{"formula": "ZnNiSe2", "sg": "R-3m", "case": "under biaxial strain of -0.8% in the (0001) plane", "xc": "DFT (r2SCAN)", "average volume per atom [Å³ per atom]": 16.8}
{"formula": "ReTiNb2", "sg": "P2/m", "xc": "DFT (PBEsol)", "smallest first-neighbour distance of titanium [Å]": 2.699, "longest Ti–neighbour distance in the first coordination sphere [Å]": 3.205}
{"formula": "TiNiCuAl", "sg": "P4mm", "xc": "PET-OMat-S (machine-learned potential)", "formation energy per atom [eV atom⁻¹]": -0.36}
{"formula": "HfZrSe4", "case": "sheet", "xc": "HSE06@PBE", "calculated band gap [eV]": 1.19}
{"formula": "MgPbSeTe", "sg": "R3m", "xc": "DFT (PBE)", "formation energy per atom [eV atom⁻¹]": -0.72}
{"formula": "GeSb2S4", "case": "sheet", "xc": "DFT (PBEsol)", "remark": "doubtful", "ionization potential (IP) [eV]": 5.91}
{"formula": "tausonite (strontium titanate)", "xc": "DFT (PBEsol)", "average volume per atom [Å³ per atom]": 11.8, "lab value": "volume 11.91 Å³/atom (diffraction)"}
{"formula": "SnFe4Ti2C", "sg": "P4/mmm", "xc": "PET-MAD-S 1.6 (machine-learned potential)", "average volume per atom [Å³ per atom]": 11.7}